Simulation summary

r²SCAN gives an atomically thin sheet of ordered GeS1.5Se0.5 an average nearest-neighbor distance of 2.427 angstrom, a z_max − z_min of the atomic positions of 2.898 angstrom, a lattice parameter a of 3.468 angstrom, a unit-cell parameter b of 5.992 angstrom and a Ge-site bond length averaged over the 6 nearest neighbours of 2.445 angstrom.
PBEsol gives PbCu2GeS4 [I-4] (remark: doubtful: the cell is unstable against strain in DFT) an elastic stiffness coefficient c11 of 83.11 GPa, an elastic stiffness coefficient c12 of 58.26 GPa, an elastic stiffness coefficient c13 of 61.36 GPa, an elastic stiffness coefficient c33 of 87.53 GPa and an elastic stiffness coefficient c44 of -31.18 GPa.
AM05 gives ZnPdTi2 [P4/mmm] ((001) in-plane biaxial strain of -3%, no out-of-plane cell relaxation) a density of states N(E) averaged over approximately EF ± 0.2 eV of 0.960 states/eV per atom and an average Fermi velocity of 2.772 10⁵ m/s.
PBE gives α-AlCaF5 [C2/c] (+4.5% [001]/[010] shear strain) an average nearest-neighbor distance of 1.873 angstrom, a smallest first-neighbour distance of aluminum of 1.777 angstrom and a maximum distance from Al to its first-shell neighbors of 1.913 angstrom.
PBE+D3(BJ) predicts that GeSi2O6 [C222] ((001)-plane biaxial strain: +0.75%) has an energy relative to the unstrained structure of 0.450 meV/atom and a half-trace of the in-plane stress tensor (compression negative) of 0.663 GPa.
HSE06@PBE predicts that SnGeSi2O8 [Pm] (-2% biaxial strain in the (001) plane) has a calculated E_gap of 4.5 eV.
HSE06@PBE gives an atomically thin sheet of Al2ZnSe4 a calculated E_gap of 2.1 eV.
In experiments on Se (P3121) at ambient pressure, the volume is 27.26 Å³/atom (diffraction). PBE+D3(BJ) gives trigonal Se (pressure: 6 GPa) a volume per atom of 21 Å3/atom.
PBEsol gives CuRh [P3m1] a density of states N(E) averaged over approximately EF ± 0.2 eV of 1.040 states/eV per atom, an average Fermi velocity of 3.421 10⁵ m/s, an unscreened plasma energy averaged over polarisation directions of 5.782 eV, an unscreened plasma energy in the basal plane of 6.105 eV, a free-carrier plasma energy in the c direction of 5.074 eV and a directionally averaged resistivity–mean free path product of 7.171 10⁻¹⁶ Ω m².
PBEsol predicts that Al2Pt [I4/mmm] ((001)-plane biaxial strain: -3%) has a density of states N(E) averaged over approximately EF ± 0.2 eV of 0.225 states/eV per atom and an average Fermi velocity of 9.665 10⁵ m/s.
GFN1-xTB (tight binding) gives ordered AgCl0.5Br0.5 [P3m1] a volume per atom of 30 Å3/atom.
Experiment gives MoWS2Se2 (alloy, P63/mmc) an optical gap of 1.74 eV (nanostructure, UV-Vis absorbance). HSE06@PBE predicts that MoWS2Se2 [P3m1] ((0001)-plane biaxial strain: -1.2%) has a calculated E_gap of 0.9 eV.
PBE gives SnFeCa [Imm2] a volume per atom of 23 Å3/atom.
rSCAN gives HfTi2CN2 [P3m1] (uniaxial strain ∥ [0001]: +1%) a density of states N(E) averaged over approximately EF ± 0.4 eV of 0.335 states/eV per atom.
PBE predicts that WMoN2 [P-3m1] (-1% biaxial strain in the (0001) plane) has a density of states N(E) averaged over approximately EF ± 0.2 eV of 0.450 states/eV per atom, an average Fermi velocity of 7.253 10⁵ m/s, an energy relative to the unstrained structure of 4.380 meV/atom and a half-trace of the in-plane stress tensor (compression negative) of -6.906 GPa.
mBJ gives CaRb2H4 [I4/mmm] ((110)-plane biaxial strain: -1%) (remark: doubtful) an average electron effective mass of 1.03 m_0.